DFT results

crystal & symmetry & case & measured & method & remark & result \\
\hline
Cd2SnPbPAs3 & P1 & - & - & DFT (LDA) & without LO-TO splitting & top zone-centre optical mode 313 cm^-1 \\
Al$_{7}$AsSb$_{6}$ & R3m & - & - & DFT-PBEsol & - & formation energy from the elements -0.15 eV atom⁻¹ \\
K$_{4}$CdP$_{2}$ & R$\bar{3}$m & - & - & M06-2X & - & computed E$_{g}$ 2.87 eV \\
CuPt & P4/mmm & - & - & AM05 & - & lowest zone-center optical phonon frequency (negative if imaginary) 173.0 cm^-1 \\
L12 AuAg$_{3}$ & Pm$\bar{3}$m & - & - & DFT-r2SCAN & - & ρ 12.48 g/cm³; mean nearest-neighbour (NN) spacing 2.904 Å; lattice parameter a 4.107 Å; mean bond length between the Au site and its 12 nearest neighbours 2.904 Å \\
HfSc$_{3}$Ga$_{4}$Sb$_{4}$ & I4mm & on the lattice of HfTi3Ga4Sb4 & - & DFT-r2SCAN & without LO-TO splitting & top zone-centre optical mode 319 cm^-1 \\
Pb$_{4}$Br$_{4}$ICl$_{3}$ & Cm & - & - & DFT (LDA) & - & computed E$_{g}$ 2.52 eV \\
Sc$_{4}$SeS$_{3}$Cl$_{4}$ & Fmm2 & - & - & r²SCAN+rVV10 & - & computed E$_{g}$ 2.11 eV \\
RbSnAs & R3m & - & - & WC & - & volume 33.2 Å³/atom \\
CsKLi$_{2}$O$_{2}$ & Cm & - & - & DFT-r2SCAN & - & electron effective mass m* 0.49 m0 \\
BaPt$_{2}$In & R$\bar{3}$m & - & - & DFT-r2SCAN & - & basal-plane ρ$_{e}$-ph at room temperature 12.63 μΩ·cm; c-axis resistivity due to electron-phonon scattering at room temperature 109.4 μΩ·cm; dimensionless electron–phonon coupling λ$_{el}$-ph 0.347; electron mean free path λ (300 K) 9.701 nm \\
SnSi$_{3}$Ge$_{6}$ & Cm & +1.12% shear strain between [010] and [100] & - & SevenNet-0 (machine-learned potential) & - & lowest zone-center optical phonon frequency (negative if imaginary) 59.14 cm^-1 \\
Hf$_{3}$S$_{2}$Se$_{3}$Te & P3m1 & - & - & r²SCAN+D3(BJ) & - & volume 25.1 Å³/atom \\
TaS2 & R-3m & - & - & rVV10 & - & density of states within about 0.2 eV of the Fermi energy 0.551 states/eV per atom; mean Fermi speed 4.844 10⁵ m/s \\
ZnInGaTe$_{2}$S$_{2}$ & P1 & - & - & DFT-PBEsol & doubtful & static dielectric constant 12.3 \\
Ag$_{5}$Sn & R32 & - & - & WC & - & density of states within about 0.2 eV of the Fermi energy 0.276 states/eV per atom \\
VSTe & P3m1 & on the lattice of SnSTe & - & rVV10 & without LO-TO splitting & top zone-centre optical mode 245 cm^-1 \\
MnWV$_{4}$ & F$\bar{4}$3m & - & - & DFT-HSE06 & - & net magnetic moment μ 0.28 Bohr magnetons per atom \\
TiVCo$_{2}$Bi$_{2}$ & P$\bar{4}$m2 & on the lattice of TiVCo2Sb2 & - & DFT-r2SCAN & - & density of states within about 0.2 eV of the Fermi energy 0.390 states/eV per atom; spin polarization P close to the Fermi level 99.16 %; maximum local spin moment 1.617 Bohr magnetons \\
Fr$_{2}$PdH$_{6}$ & Fm$\bar{3}$m & - & - & DFT-r2SCAN & - & lowest zone-center optical phonon frequency (negative if imaginary) 43.93 cm^-1; mean electronic dielectric constant ε$_{∞}$ 2.763; polarization-averaged long-wavelength refractive index 1.662; signed birefringence (n$_{ε}$ − n$_{ω}$) 0.000 \\
calcium nickel nitride & P4$_{2}$/mmc & - & volume = 14.98 Å³/atom (diffraction) & DFT-HSE06 & - & volume 14.6 Å³/atom \\
ZnRhF$_{6}$ & R$\bar{3}$ & +2.4% biaxial strain in the (0001) plane & - & DFT-PBEsol & - & volume 12.7 Å³/atom \\
PbCd$_{3}$Se$_{2}$Te$_{2}$ & Amm2 & - & - & AK13 & - & mean electronic dielectric constant ε$_{∞}$ 7.090; polarization-averaged long-wavelength refractive index 2.663 \\
TaHfMo$_{2}$P$_{4}$ & Amm2 & - & - & DFT-PBEsol & - & formation energy from the elements -0.92 eV atom⁻¹ \\